DFT results

Task: estimate the SCAN result for monoclinic Hg3S2Se (Cm) (remark: doubtful: it includes the strain energy of another functional's geometry).
Answer: E_f -0.2 eV/atom

Task: estimate the PBE result for orthorhombic KNbO3 (Amm2) ([100] axis strained by +2%, remaining dimensions unchanged) (remark: without LO-TO splitting).
Answer: ω_max(Γ) 595 cm^-1
Experiment gives unstrained KNbO3 (orthorhombic perovskite, Amm2) a highest zone-centre phonon of 600 cm⁻¹ (ceramic, 300 K, Raman).